WMoO6 in Pm, sheet, 1 layer / r2SCAN meta-GGA (remark: doubtful) / ionization energy 8.56 eV
zincospiroffite (Zn2Te3O8), (001) facet, 11.5 Å film / HSE06@PBE / ionization energy 7.03 eV
rhombohedral MoNaO2 in R-3m, rhombohedral, (11-20) facet, 5.6 Å film / DFT-LDA / ionization energy 2.49 eV
MgSiO3 ilmenite, (0001) facet, 9.2 Å film / r2SCAN meta-GGA / ionization energy 5.41 eV
monoclinic ZrHfO4 in P2_1, monoclinic, (001) facet, 15.7 Å film / DFT (PBEsol) / ionization energy 3.81 eV
Ge2Bi2InGaSe8, atomically thin sheet / HSE06 hybrid DFT (remark: doubtful) / ionization energy 5.72 eV
beta-HgS in F-43m, (110) surface, 10.4 Å film / r2SCAN meta-GGA / ionization energy 5.73 eV; vs observed: HgS (phase not stated): ionisation energy = 5.9 eV (photoelectric threshold)
w-BN in P63mc, (11-20) surface, 11.5 Å film / DFT (PBEsol) / ionization energy 6.75 eV
monoclinic GaAlSc4N6 in C2/m, monoclinic, (010) facet, 9.2 Å film / r2SCAN meta-GGA / ionization energy 3.56 eV
BeZn3S3Se in P3m1, (11-20) surface, 7.5 Å film / HSE03 / ionization energy 6.47 eV
trigonal HgCd2S2Te in P3m1, trigonal, (11-20) facet, 8.6 Å film / r2SCAN meta-GGA / ionization energy 5.66 eV
tetragonal Bi2O2Se in I4/mmm, tetragonal, (101) facet, 3.7 Å film / PBE+D4 / ionization energy 5.08 eV; vs observed: Bi2O2Se (I4/mmm): ionisation energy = 5.1 eV (n-type, valence band level)
orthorhombic ZnMg2O3 in Immm, orthorhombic, (010) facet, 4.3 Å film / PBE0@PBE / ionization energy 6.85 eV
3R-MoS2, atomically thin sheet, 1 layer / PBE+D3(BJ) / ionization energy 5.89 eV; vs observed: MoS2 (2H monolayer, P63/mmc): ionisation energy = 6.02 eV (monolayer, UPS)
monoclinic Hg2As3I in C2/c, monoclinic, (001) facet, 4.2 Å film / HSE06 hybrid DFT / ionization energy 5.51 eV
LiBr, (001) surface slab, about 14 Å thick, with Cu for the outermost Li / PBE+D3(BJ) / ionization energy 4.77 eV